First-principles data

When SnMn₃ (P6₃/mmc) (-0.8% biaxial strain parallel to (0001)) is calculated with PBEsol, the net magnetic moment is 1.24 μB per atom.
We ran WC on ZrMoN2 (P-6m2) and found that its density of states within about 0.2 eV of the Fermi level is 0.519 states/eV per atom and its mean Fermi velocity is 2.534 10⁵ m/s.
We ran PBEsol on AlHf₂C MAX phase and found that its lowest optical phonon at the zone centre (negative if imaginary) is 52.77 cm⁻¹.
We ran MACE-MPA-0 (machine-learned potential) on SnPbSc₂O₆ (R3) and found that its lowest optical phonon at the zone centre (negative if imaginary) is 80.98 cm⁻¹.
We ran LDA on pyrophanite (TiMnO₃) (R-3) (remark: doubtful) and found that its mean electron effective mass is 2.47 electron masses.
When a sheet of PtHfS₂Se₂ is calculated with r²SCAN (remark: doubtful), the ionization potential is 6.04 eV.
As measured, Al (Fm-3m) has a C44 of 28 GPa (single crystal, 300 K). When Al (Fm-3m) is calculated with r²SCAN, the elastic constant C44 is 48.68 GPa.
Experiment gives In0.5Ga0.5N (alloy, wurtzite, P63mc) a band gap of 1.75 eV (film, 295 K, optical absorption). We ran HSE06@PBE on ordered In₀.₅Ga₀.₅N (P-4m2) (+2% uniaxial deformation along [100]) and found that its calculated band gap is 1.07 eV.
When TaSbO₅ (Pm) is calculated with PBEsol, the static dielectric constant is 26.2.
Experimentally, PbMgLi2 (Fm-3m) has a volume of 19.49 Å³/atom (diffraction). When PbMgLi₂ (Fm-3m) is calculated with LDA, the volume is 18.2 Å³ per atom.
Experimentally, unstrained Sb (R-3m) has a volume of 30.21 Å³/atom (299 K, diffraction). When rhombohedral Sb (-2.4% uniaxial deformation along [0001]) is calculated with SCAN, the volume is 29.7 Å³ per atom.
We ran PBEsol on ordered Mg₀.₅Zn₀.₅O (Pmn2₁) and found that its volume is 12.4 Å³ per atom.
When NiPtGeSi (P2₁/m) (+3% uniaxial deformation along [010]) is calculated with r²SCAN, the lattice constant a is 5.258 Å, the lattice constant b is 3.650 Å, the lattice constant c is 5.995 Å, the density is 10.23 g/cm³, the mean distance to the nearest neighbour is 2.372 Å and the shortest distance from Pt to its first shell of neighbours is 2.410 Å.
When Sb2S3 (R-3m) is calculated with LDA, the elastic constant C44 is 36.28 GPa and the Poisson's ratio (Hill average) is 0.231.
When ReSTe (P-6m2) is calculated with LDA, the density of states within about 0.2 eV of the Fermi level is 0.885 states/eV per atom and the largest spin moment on one atom is 0.000 μB.
We ran PBE on sudburyite (PdSb) (+4.5% biaxial strain parallel to (10-10)) and found that its density of states within about 0.2 eV of the Fermi level is 0.477 states/eV per atom, its energy relative to the unstrained cell is 27.23 meV/atom and its mean in-plane stress, positive in tension is 4.591 GPa.